Relaxed structures from a DFT study of interstitial Co in ZnInGaO4 (R3m)

They can include metastable forms and reference structures, such as a clean host or a free molecule. Learned potentials proposed many of the starting structures, and made any amorphous part.

A periodic cell (CoGa9In9O36Zn9, charge +1, atomic moments summing to 2 μB), relaxed in r2SCAN with forces of up to 0.23 eV/Å left:
64
Lattice="-4.966 -8.6013 0 4.966 -8.6013 0 -1.6553 -4.7785 8.5883" pbc="T T T"
Zn 0.099 -11.566 0.114
Zn -1.675 -8.488 0.12
Zn 1.51 -2.953 0.115
O -0.034 -15.307 0.535
O -1.677 -12.46 0.514
O -3.339 -9.575 0.507
O -0.013 -9.576 0.514
O 3.28 -9.575 0.534
O 1.631 -6.713 0.542
O 1.704 -12.488 0.583
O -1.68 -6.625 0.57
O -0.1 -3.889 0.568
O -3.344 -11.495 2.425
O -1.679 -8.61 2.426
O -0.019 -17.226 2.467
Ga -0.026 -15.319 2.502
O -1.678 -14.351 2.523
O 1.62 -14.363 2.53
Ga 1.652 -12.457 2.55
Ga -1.681 -12.445 2.502
O -0.014 -11.496 2.45
O 3.288 -11.477 2.531
Ga -3.339 -9.575 2.508
Ga -0.025 -9.579 2.502
Ga 3.293 -9.575 2.501
O 1.628 -8.629 2.52
Ga -1.688 -6.69 2.534
Ga 1.631 -6.711 2.496
O -0.023 -5.755 2.549
Ga -0.043 -3.847 2.532
O -1.697 -12.411 4.449
O -3.327 -9.584 4.446
O -0.062 -9.581 4.448
O -1.659 -18.168 4.461
O -3.335 -15.316 4.456
O -0.025 -15.338 4.462
O -4.972 -12.421 4.47
O 1.622 -12.441 4.477
O -1.692 -6.738 4.469
In -1.655 -14.335 5.434
In 1.625 -8.656 5.435
In -0.02 -17.227 5.531
In 1.62 -14.359 5.535
In -3.338 -11.475 5.549
In -0.032 -11.486 5.54
In 3.282 -11.479 5.536
In -1.694 -8.625 5.545
In -0.059 -5.736 5.452
O -1.681 -16.267 6.639
O -3.341 -13.396 6.634
O -0.045 -13.4 6.571
O -4.994 -10.524 6.593
O -1.686 -10.529 6.595
O 1.619 -10.516 6.571
O -3.345 -7.668 6.592
O -0.034 -7.662 6.634
O -1.684 -4.797 6.573
Co -3.326 -15.316 7.434
Zn -0.017 -13.401 8.534
Zn 3.283 -13.396 8.544
Zn 1.63 -10.542 8.533
Zn -0.043 -19.142 8.553
Zn 1.626 -16.251 8.551
Zn -1.668 -10.542 8.551

A periodic cell (CoGa9In9O36Zn9, charge +1, atomic moments summing to 2 μB), relaxed in r2SCAN with forces of up to 0.20 eV/Å left:
64
Lattice="-4.966 -8.6013 0 4.966 -8.6013 0 -1.6553 -4.7785 8.5883" pbc="T T T"
Zn -3.376 -5.931 0.189
Zn -1.52 -2.718 0.179
O 1.683 -12.441 0.45
O -1.642 -12.398 0.512
O -0.02 -9.587 0.513
O 1.597 -6.661 0.54
O -0.11 -15.356 0.571
O -3.359 -9.535 0.563
O 3.31 -9.435 0.57
O -1.618 -6.743 0.565
O 0.058 -3.84 0.561
O 1.642 -14.342 2.39
O 3.308 -11.459 2.392
Ga -0.056 -15.25 2.501
O -1.698 -14.313 2.458
Ga -1.649 -12.412 2.486
Ga 1.661 -12.43 2.498
O -3.302 -11.462 2.507
O 0.025 -11.487 2.462
Ga -3.311 -9.562 2.504
Ga -0.012 -9.574 2.488
Ga 3.246 -9.536 2.499
O -1.661 -8.619 2.509
O 1.612 -8.583 2.459
Ga -1.651 -6.71 2.523
Ga 1.62 -6.675 2.501
Ga 0.015 -3.825 2.518
O -0.028 -5.724 2.565
O -0.036 -17.185 2.671
O -3.306 -15.3 4.446
O 0.011 -15.153 4.429
O -1.644 -12.429 4.442
O 1.676 -12.44 4.439
O 0.004 -9.571 4.444
O 3.195 -9.644 4.428
O -4.999 -12.381 4.451
O -3.307 -9.565 4.465
O -1.715 -6.691 4.456
In -0.142 -17.125 5.082
In -3.306 -11.505 5.484
In 0.003 -11.474 5.502
In -1.629 -8.597 5.49
In -0.01 -5.73 5.468
In -1.683 -14.307 5.551
In 1.651 -14.311 5.575
In 3.286 -11.483 5.573
In 1.616 -8.601 5.551
O -1.659 -16.248 6.503
O -3.341 -13.388 6.579
O -0.009 -13.365 6.602
O -1.666 -10.513 6.558
O 1.636 -10.52 6.601
O -0.011 -7.62 6.577
O -1.648 -4.788 6.572
O -4.972 -10.711 6.728
O -3.158 -7.551 6.727
Co -4.033 -9.153 7.171
Zn -1.636 -16.261 8.485
Zn -4.948 -16.231 8.542
Zn -3.319 -13.412 8.543
Zn -1.69 -10.502 8.523
Zn -1.656 -4.78 8.502
Zn -0.054 -13.34 8.567
Zn 1.588 -10.492 8.565

A periodic cell (CoGa9In9O36Zn9, charge +2, atomic moments summing to 2.9 μB), relaxed in r2SCAN with forces of up to 0.20 eV/Å left:
64
Lattice="-4.966 -8.6013 0 4.966 -8.6013 0 -1.6553 -4.7785 8.5883" pbc="T T T"
Zn -0.015 -17.144 0.038
Zn -1.667 -14.302 0.011
Zn 1.659 -14.305 0.021
Zn -3.3 -11.457 0.042
Zn 3.286 -11.452 0.033
Zn -0.005 -11.423 0.012
Zn -1.85 -8.683 0.201
Zn 1.844 -8.684 0.192
Co -0.004 -5.516 0.269
O -0.002 -9.464 0.545
O -1.596 -6.692 0.542
O -0.017 -15.25 0.592
O -1.656 -12.391 0.61
O 1.639 -12.383 0.591
O 1.606 -6.684 0.558
O -3.429 -9.593 0.656
O 3.411 -9.592 0.665
O -0.005 -3.666 0.663
O -0.002 -5.677 2.443
O 1.68 -14.317 2.482
O -1.679 -8.582 2.478
O 1.672 -8.582 2.503
O -0.004 -17.152 2.611
Ga 0.011 -15.254 2.558
O -1.67 -14.317 2.571
Ga -1.652 -12.392 2.562
Ga 1.656 -12.402 2.558
O 0.005 -11.411 2.562
O 3.294 -11.443 2.62
Ga -3.345 -9.527 2.625
Ga -0.005 -9.507 2.567
Ga 3.336 -9.541 2.637
Ga -1.651 -6.668 2.588
Ga 1.644 -6.667 2.572
Ga -0.013 -3.755 2.628
O -3.307 -11.435 2.653
O -3.373 -15.258 4.511
O 0.041 -15.234 4.521
O -1.644 -12.396 4.524
O 1.65 -12.438 4.521
O -0.024 -9.47 4.513
O -1.637 -6.664 4.513
O -1.666 -18.118 4.559
O -4.984 -12.446 4.557
O -3.282 -9.48 4.557
In -1.662 -14.354 5.447
In -3.357 -11.407 5.47
In 0.043 -11.398 5.453
In -0.007 -17.158 5.614
In 1.665 -14.306 5.598
In 3.297 -11.436 5.609
In -1.654 -8.554 5.638
In 1.649 -8.564 5.619
In -0.016 -5.71 5.638
O -1.668 -16.176 6.637
O -4.958 -10.487 6.64
O 1.623 -10.485 6.638
O -3.226 -13.301 6.72
O -0.1 -13.288 6.724
O -1.654 -10.571 6.714
O -3.314 -7.593 6.665
O -0.003 -7.607 6.677
O -1.672 -4.748 6.669
Zn -1.659 -12.377 7.641

A periodic cell (CoGa25In25O100Zn25, charge +2, atomic moments summing to 3 μB), relaxed in r2SCAN:
176
Lattice="-8.2766 -4.7785 8.5883 0 9.557 8.5883 -8.2766 4.7785 -8.5883" pbc="T T T"
Ga -9.939 3.817 -6.057
Ga -6.622 3.823 -6.059
O -8.303 4.763 -6.13
Ga -8.276 6.688 -6.059
O -9.953 3.811 -4.126
O -6.637 3.833 -4.11
O -8.275 6.672 -4.11
In -13.235 1.915 -3.005
In -9.936 1.915 -3.006
In -6.624 1.926 -3.02
In -3.308 1.936 -3.025
In -11.585 4.773 -3.004
In -8.279 4.777 -3.025
In -4.966 4.79 -3.05
In -9.92 7.634 -3.024
In -6.612 7.641 -3.048
In -8.258 10.504 -3.022
O -11.586 2.867 -1.958
O -8.279 2.872 -1.966
O -4.96 2.871 -1.973
O -9.928 5.729 -1.966
O -6.617 5.737 -1.976
O -8.272 8.605 -1.972
Zn -13.241 0 0.007
Zn -9.93 -0.001 0.008
Zn -14.895 2.867 0.009
Zn -11.585 2.866 0.017
Zn -8.275 2.866 0.008
Zn -5.011 2.944 -0.015
Zn -13.24 5.735 0.009
Zn -9.93 5.735 0.007
Zn -6.623 5.734 -0.014
Zn -8.236 8.525 -0.013
Zn -9.683 11.326 0.145
Zn -3.308 0.289 0.151
O -13.246 1.908 0.557
O -9.925 1.907 0.558
O -6.6 1.904 0.554
O -3.309 2.108 0.603
O -11.585 4.784 0.557
O -8.271 4.781 0.561
O -4.959 4.819 0.574
O -6.583 7.633 0.573
O -9.928 7.666 0.555
O -8.112 10.418 0.603
O -3.306 0.044 2.42
O -9.893 11.448 2.429
Ga -11.585 -0.952 2.53
Ga -8.27 -0.956 2.53
Ga -4.952 -0.962 2.532
O -13.247 -0.003 2.506
O -9.922 -0.003 2.506
O -6.59 -0.016 2.456
Ga -13.241 1.911 2.525
Ga -9.929 1.91 2.525
Ga -6.618 1.907 2.529
O -14.9 2.863 2.503
O -11.584 2.867 2.497
O -8.268 2.863 2.503
Ga -14.893 4.777 2.531
Ga -11.585 4.779 2.525
Ga -8.278 4.776 2.531
Ga -4.974 4.791 2.532
Ga -1.643 4.793 2.534
O -13.239 5.741 2.504
O -9.93 5.741 2.505
O -6.625 5.73 2.526
Ga -13.239 7.649 2.531
Ga -9.932 7.648 2.53
Ga -6.613 7.63 2.532
Ga -3.307 7.645 2.53
O -11.584 8.636 2.459
O -8.262 8.576 2.547
Ga -11.585 10.525 2.531
Ga -4.948 10.516 2.533
O -6.592 11.47 2.547
Ga -3.308 1.979 2.581
O -4.98 2.89 2.553
O -1.638 2.891 2.556
O -3.309 5.731 2.575
O -4.965 8.602 2.579
Ga -8.218 10.479 2.584
O -4.941 -0.969 4.461
O -11.586 -0.943 4.481
O -8.258 -0.945 4.479
O -13.24 1.914 4.471
O -9.933 1.913 4.472
O -6.621 1.892 4.479
O -3.31 1.905 4.5
O -14.89 4.775 4.481
O -11.587 4.775 4.471
O -8.284 4.773 4.482
O -4.996 4.788 4.505
O -1.624 4.79 4.506
O -6.63 7.613 4.504
O -3.304 7.643 4.502
O -13.225 7.656 4.478
O -9.948 7.655 4.479
O -11.587 10.539 4.463
O -8.279 10.514 4.502
O -4.941 10.537 4.505
In -9.928 0.011 5.54
In -11.587 2.867 5.545
In -8.284 2.86 5.542
In -13.233 5.731 5.54
In -9.942 5.73 5.539
In -3.311 5.691 5.47
In -5 8.621 5.456
In -1.616 8.625 5.471
In -8.27 -2.85 5.566
In -6.616 -0.002 5.563
In -4.977 2.854 5.565
In -6.64 5.722 5.566
In -14.881 8.598 5.568
In -11.586 8.605 5.562
In -8.291 8.597 5.569
O -9.933 -1.908 6.617
O -6.614 -1.907 6.622
O -4.966 0.948 6.622
O -11.586 0.957 6.609
O -8.277 0.955 6.614
O -13.241 3.823 6.609
O -9.933 3.822 6.61
O -6.625 3.822 6.618
O -3.31 3.825 6.603
O -14.897 6.686 6.617
O -11.588 6.687 6.613
O -8.278 6.684 6.618
O -13.235 9.559 6.621
O -9.938 9.558 6.622
O -6.613 9.551 6.603
O -4.867 6.745 6.703
O -1.75 6.746 6.711
O -3.308 9.446 6.702
Co -3.318 7.652 7.756
Zn -9.884 -1.833 8.574
Zn -11.585 0.97 8.566
Zn -8.271 0.955 8.577
Zn -6.661 3.745 8.579
Zn -13.228 3.817 8.567
Zn -9.941 3.818 8.568
Zn -3.311 3.834 8.57
Zn -14.811 6.693 8.577
Zn -11.587 6.693 8.574
Zn -8.364 6.692 8.577
Zn -6.608 9.55 8.572
Zn -5.214 6.545 8.74
O -8.295 -2.871 9.144
O -6.623 0.002 9.15
O -4.969 2.887 9.145
O -3.304 5.827 9.067
O -14.911 8.589 9.143
O -8.259 8.587 9.143
O -4.883 8.554 9.078
O -1.729 8.553 9.066
O -9.934 0.04 9.164
O -11.586 2.868 9.172
O -8.313 2.852 9.165
O -6.79 5.636 9.192
O -13.21 5.712 9.163
O -9.965 5.711 9.165
O -11.586 8.596 9.151
O -5.001 6.667 11.011
O -8.268 0.952 11.115
Ga -8.282 2.852 11.123
O -6.631 3.797 11.136
Ga -9.947 5.737 11.122
O -11.585 6.697 11.12
O -8.302 6.692 11.138
O -9.928 3.825 11.164
Ga -6.678 5.7 11.172
O -8.269 2.837 13.094
O -6.615 5.737 13.088
O -9.953 5.757 13.094
O -8.277 4.778 15.192
Zn -8.284 4.776 17.16

A periodic cell (CoGa25In25O100Zn25, charge +2, atomic moments summing to 2.9 μB), relaxed in r2SCAN:
176
Lattice="-8.2766 -4.7785 8.5883 0 9.557 8.5883 -8.2766 4.7785 -8.5883" pbc="T T T"
Ga -9.945 3.833 -6.071
Ga -6.607 3.833 -6.071
Ga -8.277 6.689 -6.071
O -8.276 4.773 -6.018
O -9.974 3.83 -4.101
O -6.582 3.831 -4.1
O -8.278 6.689 -4.098
In -8.278 4.722 -3.166
In -9.98 7.676 -3.162
In -6.575 7.677 -3.164
In -13.252 1.905 -3.059
In -3.302 1.906 -3.058
In -9.946 1.896 -3.038
In -6.609 1.896 -3.038
In -11.611 4.766 -3.031
In -4.943 4.767 -3.031
In -8.277 10.537 -3.024
O -11.592 2.867 -1.983
O -8.278 2.871 -2.008
O -4.963 2.869 -1.983
O -9.84 5.782 -1.909
O -6.715 5.787 -1.909
O -8.274 8.499 -1.906
Zn -8.28 6.695 -0.967
Zn -11.626 2.795 -0.021
Zn -4.929 2.796 -0.02
Zn -8.276 2.867 -0.038
Zn -10.144 5.594 0.146
Zn -6.405 5.6 0.14
Co -8.273 8.831 0.188
O -9.935 1.928 0.544
O -6.619 1.927 0.545
O -8.273 4.845 0.486
O -9.857 7.601 0.487
O -6.685 7.605 0.494
O -13.281 1.897 0.561
O -3.274 1.897 0.561
O -11.736 4.691 0.586
O -4.818 4.692 0.587
O -8.275 10.682 0.595
O -9.964 5.71 2.423
O -6.587 5.71 2.427
O -11.56 8.586 2.448
O -8.276 8.644 2.382
Ga -11.583 -0.958 2.521
Ga -8.276 -0.956 2.515
Ga -4.969 -0.959 2.521
O -13.235 -0.003 2.51
O -9.931 0.006 2.492
O -6.621 0.006 2.495
O -3.317 -0.003 2.512
Ga -13.246 1.895 2.519
Ga -9.93 1.912 2.521
Ga -6.622 1.912 2.521
Ga -3.307 1.896 2.52
O -11.598 2.843 2.53
O -4.955 2.844 2.53
O -8.276 2.892 2.462
Ga -14.914 4.785 2.519
Ga -8.275 4.784 2.526
Ga -1.639 4.785 2.52
O -13.266 5.736 2.53
O -3.286 5.737 2.529
Ga -13.239 7.646 2.519
Ga -9.924 7.638 2.526
Ga -6.626 7.639 2.525
Ga -3.312 7.647 2.521
O -4.988 8.588 2.46
Ga -11.586 10.51 2.519
Ga -4.965 10.51 2.52
O -9.948 11.489 2.538
O -6.603 11.489 2.542
O -14.895 2.87 2.572
O -1.658 2.87 2.57
Ga -11.64 4.746 2.568
Ga -4.912 4.747 2.569
Ga -8.275 10.578 2.568
O -11.579 -0.96 4.47
O -8.278 -0.958 4.46
O -4.975 -0.96 4.471
O -13.23 1.876 4.489
O -9.92 1.919 4.469
O -6.634 1.919 4.47
O -3.325 1.876 4.49
O -14.923 4.813 4.487
O -11.584 4.781 4.487
O -8.277 4.802 4.456
O -4.968 4.78 4.489
O -1.631 4.812 4.489
O -9.906 7.637 4.451
O -6.649 7.636 4.451
O -13.226 7.655 4.466
O -3.325 7.654 4.469
O -11.59 10.493 4.467
O -8.278 10.501 4.485
O -4.964 10.496 4.47
In -8.278 -2.867 5.53
In -9.923 -0.004 5.53
In -6.632 -0.004 5.529
In -8.277 2.87 5.549
In -14.897 8.612 5.527
In -4.969 8.599 5.548
In -1.656 8.612 5.528
In -11.569 2.864 5.557
In -4.984 2.864 5.559
In -9.927 5.737 5.57
In -6.626 5.737 5.569
In -13.236 5.753 5.553
In -3.317 5.753 5.558
In -11.584 8.6 5.551
In -8.277 8.595 5.58
O -9.93 -1.913 6.596
O -6.625 -1.913 6.595
O -11.587 0.952 6.608
O -8.277 0.954 6.602
O -4.967 0.951 6.608
O -13.249 3.821 6.585
O -9.925 3.825 6.61
O -6.628 3.825 6.611
O -3.303 3.82 6.589
O -14.899 6.695 6.606
O -11.582 6.696 6.608
O -8.277 6.689 6.618
O -4.972 6.697 6.609
O -1.652 6.694 6.608
O -13.246 9.557 6.6
O -9.936 9.551 6.61
O -6.618 9.55 6.61
O -3.308 9.557 6.6
Zn -9.922 -1.917 8.553
Zn -6.633 -1.917 8.552
Zn -11.509 0.959 8.57
Zn -8.277 0.961 8.564
Zn -5.044 0.958 8.57
Zn -13.25 3.82 8.553
Zn -9.931 3.823 8.583
Zn -6.622 3.823 8.583
Zn -3.299 3.818 8.56
Zn -14.862 6.75 8.565
Zn -11.587 6.689 8.583
Zn -8.276 6.687 8.593
Zn -4.966 6.69 8.583
Zn -1.689 6.749 8.567
Zn -13.241 9.555 8.563
Zn -9.933 9.555 8.585
Zn -6.62 9.555 8.584
Zn -3.313 9.555 8.563
O -11.603 2.859 9.132
O -8.277 2.864 9.139
O -4.951 2.857 9.131
O -13.26 5.727 9.133
O -9.937 5.731 9.136
O -6.616 5.731 9.136
O -3.293 5.728 9.131
O -14.905 8.634 9.149
O -11.593 8.603 9.137
O -8.276 8.605 9.134
O -4.961 8.603 9.139
O -1.649 8.635 9.149
O -8.277 -2.869 9.161
O -9.902 -0.023 9.151
O -6.652 -0.024 9.151
O -8.276 0.964 11.1
Ga -8.276 2.871 11.11
O -9.937 3.819 11.083
O -6.614 3.819 11.084
Ga -9.932 5.733 11.104
Ga -6.62 5.734 11.104
O -11.592 6.686 11.081
O -8.276 6.689 11.076
O -4.959 6.686 11.083
O -9.931 5.736 13.048
O -6.624 5.736 13.048
O -8.277 2.876 13.059
O -8.277 4.781 15.183
Zn -8.277 4.788 17.141

A periodic cell (CoGa25In25O100Zn25, charge +3), relaxed in r2SCAN:
176
Lattice="-8.2766 -4.7785 8.5883 0 9.557 8.5883 -8.2766 4.7785 -8.5883" pbc="T T T"
O -8.344 4.744 -6.187
Ga -6.636 3.82 -6.064
Ga -8.288 6.684 -6.064
Ga -9.969 3.807 -6.033
O -9.965 3.81 -4.116
O -6.651 3.846 -4.117
O -8.276 6.662 -4.117
In -3.314 1.994 -3.088
In -4.975 4.805 -3.054
In -6.607 7.634 -3.056
In -8.21 10.477 -3.094
In -13.242 1.918 -2.984
In -9.939 1.917 -2.983
In -6.629 1.931 -3.028
In -11.591 4.777 -2.983
In -8.286 4.778 -3.012
In -9.924 7.64 -3.029
O -8.275 2.875 -1.962
O -4.952 2.872 -1.988
O -9.929 5.742 -1.965
O -6.622 5.741 -1.977
O -8.271 8.622 -1.989
O -11.591 2.87 -1.948
Zn -13.258 0 0.01
Zn -9.926 0 0.013
Zn -11.589 2.869 0.027
Zn -8.272 2.867 0.013
Zn -5.019 2.958 -0.03
Zn -9.937 5.748 0.01
Zn -6.626 5.737 -0.015
Zn -8.229 8.518 -0.031
Zn -9.638 11.305 0.143
Zn -3.319 0.35 0.152
O -9.927 7.689 0.55
O -13.256 1.909 0.55
O -9.924 1.909 0.552
O -6.586 1.903 0.551
O -3.315 2.15 0.618
O -11.59 4.792 0.551
O -8.275 4.787 0.554
O -4.967 4.824 0.576
O -6.588 7.631 0.576
O -8.083 10.401 0.617
O -6.558 -0.034 2.398
O -3.312 0.057 2.414
O -11.589 8.681 2.399
O -9.891 11.449 2.416
Ga -8.266 -0.959 2.526
Ga -11.59 -0.939 2.513
O -13.263 -0.003 2.489
O -9.917 -0.003 2.489
Ga -13.246 1.912 2.518
Ga -9.931 1.913 2.519
Ga -6.613 1.907 2.526
O -14.912 2.857 2.489
O -11.588 2.87 2.484
O -8.265 2.859 2.491
Ga -14.886 4.774 2.512
Ga -11.588 4.783 2.518
Ga -8.29 4.776 2.514
Ga -4.978 4.801 2.533
Ga -1.646 4.8 2.532
O -6.634 5.732 2.546
O -13.238 5.755 2.488
O -9.937 5.755 2.49
Ga -6.612 7.631 2.534
Ga -3.312 7.649 2.535
Ga -13.242 7.662 2.525
Ga -9.936 7.662 2.525
Ga -4.947 10.515 2.534
Ga -4.933 -0.972 2.554
Ga -3.313 2.002 2.595
O -4.986 2.905 2.58
O -1.639 2.904 2.58
O -3.312 5.731 2.572
O -8.258 8.573 2.578
O -4.974 8.608 2.576
Ga -8.209 10.474 2.592
Ga -11.589 10.556 2.555
O -6.587 11.468 2.578
O -4.939 -0.969 4.47
O -11.59 -0.903 4.46
O -8.253 -0.933 4.472
O -13.239 1.919 4.462
O -9.941 1.919 4.464
O -6.628 1.882 4.473
O -3.314 1.907 4.509
O -14.857 4.758 4.458
O -11.59 4.776 4.463
O -8.321 4.759 4.462
O -4.999 4.819 4.525
O -1.629 4.819 4.525
O -6.61 7.605 4.527
O -3.312 7.65 4.495
O -13.215 7.663 4.471
O -9.966 7.663 4.472
O -8.288 10.521 4.508
O -4.924 10.526 4.527
O -11.591 10.551 4.471
In -9.929 0.025 5.535
In -11.591 2.871 5.547
In -8.296 2.855 5.535
In -13.223 5.732 5.533
In -9.958 5.732 5.535
In -6.692 5.699 5.502
In -3.314 5.71 5.494
In -4.994 8.62 5.493
In -1.635 8.621 5.494
In -8.277 -2.848 5.559
In -6.617 -0.001 5.577
In -4.982 2.861 5.56
In -14.887 8.6 5.558
In -11.59 8.614 5.578
In -8.296 8.6 5.561
O -9.951 -1.908 6.601
O -6.63 -1.905 6.625
O -11.59 0.96 6.609
O -8.282 0.96 6.612
O -4.975 0.962 6.625
O -13.246 3.828 6.607
O -9.936 3.827 6.61
O -6.633 3.84 6.602
O -3.314 3.837 6.605
O -14.911 6.679 6.599
O -11.592 6.691 6.613
O -8.273 6.679 6.602
O -13.248 9.554 6.624
O -9.936 9.554 6.627
O -6.618 9.556 6.606
O -4.723 6.837 6.805
O -1.907 6.839 6.804
O -3.314 9.279 6.805
Co -3.315 7.652 7.875
Zn -6.633 -1.914 8.599
Zn -9.886 -1.822 8.558
Zn -11.588 0.977 8.571
Zn -8.276 0.958 8.573
Zn -4.967 0.969 8.599
Zn -6.675 3.74 8.559
Zn -13.233 3.82 8.565
Zn -9.949 3.819 8.572
Zn -3.314 3.853 8.569
Zn -14.802 6.69 8.557
Zn -11.59 6.698 8.575
Zn -8.379 6.691 8.559
Zn -6.605 9.548 8.571
Zn -0.027 9.546 8.569
Zn -5.266 6.526 8.739
O -3.313 5.941 9.013
O -4.796 8.507 9.015
O -1.835 8.507 9.014
O -8.319 -2.877 9.138
O -6.628 0.006 9.142
O -4.978 2.91 9.139
O -14.933 8.575 9.138
O -11.593 8.601 9.142
O -8.25 8.576 9.14
O -9.933 0.043 9.164
O -11.592 2.872 9.176
O -8.315 2.85 9.166
O -6.823 5.622 9.204
O -13.211 5.717 9.164
O -9.971 5.717 9.166
O -5.011 6.668 11.001
O -8.266 0.952 11.135
Ga -8.289 2.852 11.122
Ga -9.955 5.737 11.122
O -11.59 6.706 11.134
O -9.928 3.829 11.16
O -6.644 3.794 11.167
Ga -6.696 5.694 11.181
O -8.316 6.689 11.167
O -8.297 2.827 13.113
O -9.982 5.746 13.113
O -6.617 5.743 13.095
O -8.288 4.778 15.193

A periodic cell (CoGa25In25O100Zn25, charge +1, atomic moments summing to 2 μB), relaxed in r2SCAN with forces of up to 0.15 eV/Å left:
176
Lattice="-8.2766 -4.7785 8.5883 0 9.557 8.5883 -8.2766 4.7785 -8.5883" pbc="T T T"
Ga -9.931 3.823 -6.086
Ga -6.62 3.825 -6.07
O -8.285 4.773 -6.111
Ga -8.273 6.69 -6.07
O -9.95 3.814 -4.146
O -6.629 3.83 -4.121
O -8.276 6.681 -4.121
In -8.282 4.777 -3.052
In -4.965 4.784 -3.053
In -6.617 7.644 -3.053
In -13.238 1.915 -3.042
In -9.936 1.914 -3.04
In -6.623 1.924 -3.043
In -3.31 1.929 -3.034
In -11.588 4.775 -3.04
In -9.923 7.639 -3.043
In -8.261 10.506 -3.036
O -11.588 2.867 -1.986
O -8.284 2.872 -1.989
O -4.968 2.873 -1.984
O -9.933 5.727 -1.989
O -6.623 5.734 -1.99
O -8.273 8.598 -1.985
Zn -11.587 2.867 -0.013
Zn -8.281 2.87 -0.016
Zn -5.002 2.919 -0.021
Zn -9.932 5.731 -0.016
Zn -6.625 5.732 -0.025
Zn -8.25 8.543 -0.022
Zn -3.316 0.213 0.119
Zn -9.741 11.361 0.12
O -13.244 1.911 0.544
O -9.932 1.911 0.545
O -6.618 1.914 0.544
O -11.588 4.78 0.545
O -8.276 4.78 0.548
O -9.93 7.65 0.543
O -3.311 2.059 0.578
O -4.964 4.807 0.558
O -6.596 7.632 0.558
O -8.146 10.437 0.58
O -3.308 0.032 2.423
O -9.901 11.453 2.426
Ga -11.586 -0.952 2.521
Ga -8.276 -0.953 2.518
Ga -4.964 -0.954 2.504
O -13.243 0.001 2.499
O -9.929 0.001 2.498
O -6.612 -0.003 2.48
Ga -13.241 1.912 2.517
Ga -9.931 1.912 2.517
Ga -6.623 1.912 2.519
O -14.897 2.865 2.499
O -11.586 2.868 2.495
O -8.275 2.866 2.499
O -4.979 2.882 2.522
O -1.64 2.883 2.521
Ga -14.893 4.777 2.52
Ga -11.586 4.778 2.517
Ga -8.279 4.777 2.521
Ga -4.973 4.787 2.522
Ga -1.645 4.788 2.521
O -13.239 5.736 2.497
O -9.932 5.736 2.499
O -6.626 5.73 2.511
O -3.309 5.733 2.538
Ga -13.239 7.644 2.517
Ga -9.933 7.644 2.518
Ga -6.617 7.634 2.522
Ga -3.309 7.646 2.521
O -11.585 8.613 2.475
O -8.269 8.581 2.522
O -4.965 8.602 2.54
Ga -11.584 10.515 2.501
Ga -4.952 10.516 2.521
O -6.6 11.473 2.523
Ga -3.309 1.962 2.55
Ga -8.231 10.487 2.552
O -4.949 -0.964 4.442
O -11.587 10.533 4.441
O -11.587 -0.949 4.471
O -8.27 -0.949 4.467
O -13.241 1.914 4.467
O -9.934 1.913 4.467
O -6.623 1.904 4.468
O -3.311 1.908 4.475
O -14.892 4.777 4.47
O -11.588 4.778 4.467
O -8.282 4.777 4.472
O -4.985 4.785 4.481
O -1.636 4.784 4.479
O -6.627 7.627 4.48
O -3.307 7.646 4.485
O -13.233 7.651 4.466
O -9.942 7.651 4.468
O -8.279 10.515 4.476
O -4.952 10.529 4.48
In -8.273 -2.853 5.545
In -9.932 0.006 5.536
In -6.618 -0.001 5.536
In -11.587 2.868 5.539
In -8.281 2.866 5.537
In -4.976 2.86 5.546
In -13.238 5.734 5.535
In -9.937 5.733 5.537
In -3.31 5.704 5.482
In -14.885 8.599 5.544
In -11.588 8.608 5.537
In -8.288 8.598 5.547
In -4.993 8.619 5.48
In -1.626 8.619 5.481
In -6.635 5.728 5.555
O -9.928 -1.906 6.604
O -6.613 -1.907 6.599
O -4.966 0.948 6.6
O -11.587 0.958 6.602
O -8.275 0.955 6.6
O -13.242 3.824 6.601
O -9.934 3.823 6.604
O -6.625 3.82 6.606
O -3.311 3.821 6.586
O -14.891 6.692 6.603
O -11.588 6.693 6.6
O -8.283 6.691 6.606
O -13.236 9.564 6.599
O -9.94 9.562 6.6
O -6.624 9.56 6.586
O -4.954 6.702 6.651
O -1.659 6.696 6.652
O -3.311 9.545 6.65
Co -3.3 7.643 7.616
Zn -9.896 -1.861 8.567
Zn -6.617 -1.909 8.571
Zn -11.586 0.964 8.565
Zn -8.272 0.954 8.565
Zn -4.966 0.952 8.572
Zn -13.236 3.82 8.564
Zn -9.938 3.819 8.567
Zn -6.648 3.768 8.569
Zn -3.311 3.816 8.552
Zn -14.834 6.696 8.566
Zn -11.586 6.695 8.565
Zn -8.338 6.696 8.569
Zn -13.239 9.56 8.571
Zn -9.936 9.559 8.573
Zn -6.633 9.565 8.551
Zn -5.15 6.594 8.706
O -8.28 -2.866 9.132
O -9.931 0.028 9.146
O -6.622 0 9.136
O -8.301 2.854 9.147
O -4.969 2.871 9.131
O -13.217 5.72 9.146
O -9.956 5.72 9.148
O -3.309 5.753 9.083
O -14.899 8.598 9.132
O -11.588 8.601 9.137
O -8.276 8.598 9.133
O -4.957 8.599 9.09
O -1.668 8.594 9.084
O -11.587 2.868 9.152
O -6.744 5.664 9.164
O -4.989 6.676 11.012
O -8.268 0.952 11.099
Ga -8.278 2.856 11.11
O -9.929 3.824 11.126
O -6.625 3.804 11.106
Ga -9.941 5.738 11.11
Ga -6.661 5.71 11.136
O -11.585 6.697 11.099
O -8.293 6.694 11.108
O -8.269 2.85 13.066
O -9.944 5.75 13.068
O -6.617 5.738 13.061
O -8.272 4.783 15.173
Zn -8.268 4.784 17.139
